In2B4N5P (P3m1) by PET-MAD-S 1.6 (machine-learned potential) (remark: doubtful: it includes the strain energy of another functional's geometry) -> energy of formation 0.4 eV per atom
ZrSi4GeN8 (I-4, tetragonal), biaxial ε_∥ = -0.8%, (001) plane by GFN1-xTB (tight binding) (remark: doubtful) -> hole mass (harmonic mean over directions) 8.674 m_e
zinc-blende GaSb (F-43m) by r2SCAN -> volume 29 Å³ per atom
ordered Sb2S1.5Te1.5 (C2/m, monoclinic), 3 GPa by PET-OMat-S+D3(BJ) (machine-learned potential) -> volume 26 Å³ per atom
Zn7S2Se5 (R3m, rhombohedral), +2.25% axial strain in the [0001] direction by r2SCAN -> calculated smallest direct gap 1.616 eV
YScBi2O6 (R3, rhombohedral) by PBE -> calculated smallest direct gap 2.708 eV
Li2TaNbO6 (C2/m, monoclinic) by PBEsol (remark: doubtful) -> hole mass (harmonic mean over directions) 1.484 m_e
LuNbSe4 (P-6m2, hexagonal), +1% biaxial strain parallel to (0001), zero out-of-plane strain by PBE -> density of states within about 0.2 eV of the Fermi level 1.108 states/eV per atom
ordered GaP0.5Sb0.5 (P3m1, trigonal) by PBEsol -> volume 24 Å³ per atom
ordered Cd0.5Zn0.5Cl2, free-standing 2D crystal, +2% in-plane biaxial strain by PBE -> mean distance to the nearest neighbour 2.532 Å, height between the outermost atoms 2.900 Å, shortest distance from Cd to its first shell of neighbours 2.657 Å, longest distance from Cd to its first shell of neighbours 2.736 Å
bcc cobalt by LDA -> volume 10 Å³ per atom [experiment: Co (Fm-3m): volume 11.17 Å³/atom (diffraction)]
zinc telluride (P63mc, hexagonal) by GLLB-SC -> mean electron mass 0.09 electron masses [experiment: ZnTe (phase not stated): electron mass 0.122 m_e (3.5 K, cyclotron resonance)]